First-principles data

When ZnSiN2 in R3m is calculated with PET-OMAD-S (machine-learned potential), the Hill shear modulus is 91.39 GPa, the Hill-averaged Young's modulus is 234.8 GPa, the elastic stiffness constant C11 is 326.0 GPa, the elastic stiffness constant C12 is 114.3 GPa, the elastic stiffness constant C13 is 97.74 GPa and the elastic stiffness constant C33 is 363.1 GPa. We ran DFT (PBEsol) on GeS2 in Pa-3 and found that its theoretical electronic band gap is 0.00 eV. Measurements on GeS2 (amorphous) find an optical gap of 3.07 eV (298 K, Tauc gap). When orthorhombic ordered Sn0.5Ge0.5N in No. 46 is calculated with HSE06@PBE, the theoretical electronic band gap is 1.09 eV. We ran DFT (PBE) on CoAgC2 in Amm2 and found that its calculated density is 7.274 g/cm³, its mean nearest-neighbor separation is 1.754 Å, its a-axis length is 2.553 Å, its unit-cell parameter b is 4.560 Å, its cell length c is 7.485 Å and its average distance from the Ag site to its first coordination shell is 2.204 Å. We ran DFT (PBEsol) on Nb2AlC MAX phase in P63/mmc (+2% biaxial strain in the (11-20) plane) and found that its strain along the (11-20) plane normal is -1.233 %. We ran DFT-LDA on WMoSe2Te2 in P3m1 (at 1.5 GPa) and found that its average volume per atom is 20.8 Å³ per atom. We ran DFT (PBEsol) on orthorhombic Cu2MgSiSe4 in No. 31 (-4.5% strain applied along the [100] axis) and found that its conduction-band effective mass is 0.12 m0. When SrNbO3 in P4/mbm (on the lattice of SrRuO3) is calculated with DFT (PBEsol), the average DOS within approximately ±0.2 eV of the Fermi level is 0.232 states/eV per atom. When orthorhombic ordered GaAs0.2Sb0.8 in No. 44 (+0.75% strain applied along the [100] axis) is calculated with DFT (PBE), the longest center-to-vertex distance in the Sb coordination polyhedron is 2.696 Å and the ⟨ε⊥⟩ is -0.192 %. When monoclinic In3GaSc2N6 in No. 8 is calculated with DFT (PBE), the theoretical electronic band gap is 1.40 eV. When CO2 in Fd-3m is calculated with MACE-MPA-0+D3(BJ) (machine-learned potential), the average volume per atom is 10.3 Å³ per atom. Experimentally, CO2 (Pa-3) has a volume of 14.82 Å³/atom (150 K, diffraction). We ran DFT (PBEsol) on orthorhombic Ni3Pt2Fe3 in No. 47 (+1% (010) biaxial strain) and found that its a-axis length is 3.669 Å, its unit-cell parameter b is 3.626 Å, its cell length c is 7.302 Å, its calculated density is 12.54 g/cm³, its mean nearest-neighbor separation is 2.571 Å and its shortest Pt nearest-neighbour distance is 2.566 Å. When monoclinic ordered Ge1.5Si1.5N4 in No. 6 (+1.5% strain applied along the [100] axis) is calculated with PET-OMAD-S+D3(BJ) (machine-learned potential), the strain energy is 1.882 meV per atom and the tension-positive uniaxial stress is 3.628 GPa. When ceria (CeO2) in Fm-3m (-1% biaxial strain in the (001) plane) is calculated with DFT (PBEsol), the theoretical electronic band gap is 1.99 eV. Experiment gives unstrained CeO2 (fluorite, Fm-3m) a band gap of 3.23 eV (diffuse reflectance). We ran DFT (PBEsol) on orthorhombic Cu3AgO2 in No. 64 and found that its theoretical minimum direct band gap is 0.463 eV. We ran DFT-LDA on B11 AgZr in No. 129 (-1.5% (100) biaxial strain) and found that its average DOS within approximately ±0.2 eV of the Fermi level is 0.561 states/eV per atom, its ⟨vF⟩ is 4.939 10⁵ m/s, its strain energy is 3.971 meV per atom and its average of the two in-plane principal stresses (tension taken as positive) is -2.244 GPa.